compound  symmetry  system  method  remark  result  experiment
Pb5Si3  Cm  -  PET-OMAD-S (machine-learned potential)  without LO-TO splitting  highest zone-center phonon 287 cm-1  -
CsBrF2  R-3m  +0.75% biaxial strain in the (0001) plane  PBEsol  -  energy relative to the unstrained cell 0.202 meV/atom; mean in-plane stress, positive in tension 0.184 GPa  -
hexagonal Ti₄AuAsC₂  P-6m2  -  r2SCAN  -  density 7.455 g/cm³; mean distance to the nearest neighbour 2.288 Å; lattice constant a 3.132 Å; lattice constant c 12.78 Å; mean distance from the C site to its 6 nearest neighbours 2.141 Å  -
trigonal PdTeSe  P3m1  -  r2SCAN  -  density of states within about 0.2 eV of the Fermi level 0.410 states/eV per atom; mean Fermi velocity 6.069 10⁵ m/s; Drude plasma energy (mean over directions) 4.715 eV; Drude plasma energy (in the basal plane) 4.872 eV; Drude plasma energy (along c) 4.383 eV; resistivity times mean free path, ρλ (mean over directions) 15.91 10⁻¹⁶ Ω m²  -
zinc blende BeTe  -  +2.4% biaxial strain in the (110) plane  GFN1-xTB (tight binding)  -  volume 22.2 Å³/atom  -
InGa2BSb4  R3m  -  r2SCAN  -  volume 27.7 Å³/atom  -
cubic Ru₄Cu₃NiP₄  P-43m  -  r2SCAN  -  volume 13.2 Å³/atom  -
tetragonal Be₂Zn₃S₄Se  I-4m2  +2.4% shear strain between [100] and [001]  PET-OMat-S (machine-learned potential)  -  energy relative to the unstrained cell 1.712 meV/atom; shear stress 1.249 GPa  -
trigonal Mg₆Rh₂Pd  P-3m1  -  MACE-MPA-0 (machine-learned potential)  -  volume 17.2 Å³/atom  -
CdHgZn2S4  P-42m  +5.4% shear strain between [110] and [001]  PBEsol  -  calculated band gap 0.85 eV  -
tetragonal LaZn₂Al₂  P4/mmm  -  LDA  -  volume 18.7 Å³/atom  LaZn2Al2 (I4/mmm): volume = 20.29 Å³/atom (diffraction)
tetragonal LaIn₂Al  P4/mmm  -  PBEsol  -  formation energy -0.43 eV/atom  -